## tetragonal LaTeCl (P4/nmm, No. 129)
WC results
average volume per atom: 28 Å3/atom

## rhombohedral ordered Sn<sub>0.25</sub>Si<sub>0.25</sub>Ge<sub>0.5</sub> (R3m, No. 160), +1.5% biaxial strain parallel to (0001)
GAM results
DOS within ~0.2 eV of E<sub>F</sub>: 0.056 states/eV per atom
energy relative to the unstrained structure: 4.024 meV atom⁻¹
direction-averaged in-plane stress σ<sub>ip</sub> (positive for tension): 1.798 GPa

## tetragonal ruthenium disulfide (P4<sub>2</sub>/mnm, No. 136)
DFT-PBEsol results
average volume per atom: 17 Å3/atom
measured: RuS2 (Pa-3): volume = 14.72 Å³/atom (diffraction)

## triclinic Cs<sub>3</sub>KAg<sub>4</sub>O<sub>4</sub> (P1, No. 1)
HLE16 results
harmonic mean of the directional hole effective masses: 3.706 m_e